Simulation summary

* ordered Hg0.4Cd0.6Te [R3m, rhombohedral], +1% biaxial strain in the (11-20) plane: Stillinger-Weber (force field) volume 34.3 Å³ per atom
* C4H9NO4Se [Pc, monoclinic], at 3 GPa: HSE06+D3(BJ) calculated band gap 5.00 eV
* RuHfGe [Pnma, orthorhombic], +0.5% biaxial strain in the (100) plane: r²SCAN lattice constant a 6.405 Å, lattice constant b 4.157 Å, lattice constant c 7.446 Å, density 11.80 g/cm³, mean distance to the nearest neighbour 2.599 Å, shortest distance from Ru to its first shell of neighbours 2.482 Å
* Co2Mo2W [I4mm, tetragonal]: PBEsol magnetic moment 0.30 μB per atom
* C9H5N [P-1, triclinic]: rVV10 calculated band gap 2.76 eV
* Al4Pt2Mo2Nb [C222, orthorhombic], at 4 GPa: r²SCAN volume 15.2 Å³ per atom
* PdAs2O6 [P-31m, trigonal], -1% biaxial strain in the (10-10) plane: r²SCAN lattice constant c 4.606 Å, density 6.234 g/cm³, mean distance to the nearest neighbour 1.872 Å, shortest distance from Pd to its first shell of neighbours 2.190 Å, longest distance from Pd to its first shell of neighbours 2.219 Å, strain normal to the (10-10) plane 0.844 %; vs lab value: unstrained PdAs2O6 (P-31m): a = 4.82, c = 4.665 Å (290 K, X-ray powder diffraction)
* Cd3Hg3SSe5 [P3m1, trigonal]: HSE06 calculated smallest direct gap 0.560 eV
* MgTi3 [Pm-3m, cubic]: MACE-MPA-0 (machine-learned potential) formation energy 0.16 eV per atom
* TiSi2O6 [C222, orthorhombic], at 5 GPa: rigid-ion Morse (force field) volume 14.9 Å³ per atom
* Ni2Co [P-3m1, trigonal]: PBEsol lowest optical phonon at the zone centre (negative if imaginary) 125.1 cm⁻¹
* MgAu5Sn [P4/mmm]: LAK (remark: doubtful: it includes the strain energy of another functional's geometry) formation energy -0.11 eV per atom
* Sn2CuAu2Ni3 [Pm, monoclinic]: WC density of states within about 0.2 eV of the Fermi level 0.573 states/eV per atom
* Mo2Na8N4SO3 [P1, triclinic], at 7.5 GPa: sX-LDA calculated smallest direct gap 3.255 eV
* RhLaP [I4_1md, tetragonal]: RPA@r2SCAN (remark: doubtful: it includes the strain energy of another functional's geometry) formation energy -1.24 eV per atom
* Al2TeSe [P63mc]: HSE06+D3 calculated band gap 1.76 eV
* MnNaKCl6 [P312, trigonal]: SCAN+rVV10 magnetic moment 0.33 μB per atom
* MAX-phase GaMo2C: PBEsol volume 13.0 Å³ per atom
* BAl6P2As5 [Imm2, orthorhombic]: r²SCAN formation energy -0.48 eV per atom
* Mn3CoFe2 [P2/m, monoclinic], -1% biaxial strain in the (010) plane: PBEsol density of states within about 0.4 eV of the Fermi level 1.268 states/eV per atom, largest spin moment on one atom 1.122 μB, energy relative to the unstrained cell 4.068 meV/atom, mean in-plane stress, positive in tension -6.542 GPa
* Ir6MoNb [P-6m2, hexagonal], +1.6% uniaxial strain along [1-100]: r²SCAN (remark: doubtful: the average over energy may be far from the value at the Fermi level itself, and can even change the other way) density of states within about 0.2 eV of the Fermi level 0.470 states/eV per atom
* Fe2UP2 [P4/nmm, tetragonal]: PBEsol density 10.40 g/cm³, mean distance to the nearest neighbour 2.348 Å, lattice constant a 3.863 Å, mean distance from the Fe site to its first shell of neighbours 2.224 Å
* ErPb2SbO6 [Fm-3m, cubic]: MACE-MPA-0 (machine-learned potential) (remark: without LO-TO splitting) highest zone-center phonon 761 cm⁻¹
* Ba2BiTaO6 [R-3], at 2 GPa: PBEsol calculated smallest direct gap 2.377 eV; vs lab value: Ba2BiTaO6 (R-3): band gap = 3.2 eV (film, 40 nm, optical absorption)
* Nb2Mn3Al [P4/mmm], on the lattice of V2Mn3Al: BLYP calculated band gap 0.00 eV
* NiKO6I [P312, trigonal], +1.2% uniaxial strain along [0001]: vdW-DF-C09 electron effective mass 2.78 electron masses
* AsP3 [R3m, rhombohedral], -0.75% biaxial strain in the (0001) plane: HSE06+D3(BJ) calculated band gap 0.00 eV
* BiAgTe2 [P4/mmm, tetragonal]: r²SCAN volume 29.9 Å³ per atom; vs lab value: BiAgTe2 (P-3m1): volume = 29.89 Å³/atom (diffraction)
* CdUO4 [Cmmm, orthorhombic], +1.6% uniaxial strain along [001]: PET-MAD-S 1.6 (machine-learned potential) volume 14.3 Å³ per atom; vs lab value: unstrained CdUO4 (Cmmm): volume = 14.09 Å³/atom (diffraction)
* HfAgCuRb2Te4 [C222, orthorhombic], at 1 GPa: HSE06 longest distance from Te to its first shell of neighbours 2.819 Å, change in volume -4.424 %
* C54H58Ge2 [P-1]: MGGAC (remark: doubtful) hole mass (harmonic mean over directions) 1.637 m_e
* CeCoAl4 [Cmcm]: PBEsol density 4.964 g/cm³, mean distance to the nearest neighbour 2.543 Å, lattice constant a 4.041 Å, lattice constant b 15.39 Å, lattice constant c 6.604 Å, mean distance from the Ce site to its 15 nearest neighbours 3.157 Å